* CsSr2AsCl2 [P-6m2]: PW91 bulk elastic modulus 23 GPa
* hexagonal InC$_6$ [No. 191]: PET-OMat-S (machine-learned potential) bulk elastic modulus 95 GPa
* Rb2ThF6 [P-62m], on the lattice of K2ThF6: DFT (r2SCAN) bulk elastic modulus 76 GPa
* trigonal ZrWN$_2$ [No. 164]: PET-OMat-S (machine-learned potential) bulk elastic modulus 289 GPa
* LaBi [Fm-3m], on the lattice of LaSb: DFT (PBEsol) bulk elastic modulus 64 GPa [measured: LaBi (rock salt (B1), Fm-3m): bulk modulus = 52 GPa (powder, high-pressure synchrotron XRD)]
* orthorhombic Ag$_{11}$CuSn$_4$ [No. 42]: PET-OMAD-S (machine-learned potential) bulk elastic modulus 93 GPa
* Ti2AgCu3 [P3m1]: SevenNet-0 (machine-learned potential) bulk elastic modulus 106 GPa
* orthorhombic ordered Cd$_{0.5}$Mg$_{0.25}$Zn$_{0.25}$S [No. 17]: MACE-MPA-0 (machine-learned potential) bulk elastic modulus 56 GPa
* orthorhombic ordered Mg$_{0.5}$Zn$_{0.5}$F$_2$ [No. 65]: PET-MAD-S 1.6 (machine-learned potential) bulk elastic modulus 106 GPa
* hexagonal Mn$_6$InSn [No. 187]: PET-OMat-S (machine-learned potential) (remark: not the ground state) bulk elastic modulus 108 GPa
* trigonal Se [No. 154]: AM05 bulk elastic modulus 20 GPa [measured: bulk modulus = 8.3 GPa (298 K)]
* CaMg2Sb2 [P-3m1], on the lattice of CaMg2Bi2: DFT (PBE) bulk elastic modulus 31 GPa
* orthorhombic ordered GaP$_{0.6}$As$_{0.4}$ [No. 44]: PET-OMAD-S+D3(BJ) (machine-learned potential) bulk elastic modulus 78 GPa
* trigonal HfSnS$_4$ [No. 164]: PET-OMat-S+D3(BJ) (machine-learned potential) bulk elastic modulus 41 GPa
* orthorhombic W$_2$PtNi [No. 47]: DFT (PBE) bulk elastic modulus 276 GPa
* alpha-quartz SiO$_2$: DFT (r2SCAN) bulk elastic modulus 38 GPa [measured: bulk modulus = 37.4 GPa (α-quartz, isothermal, Voigt-Reuss-Hill average from single-crystal data, ultrasonic)]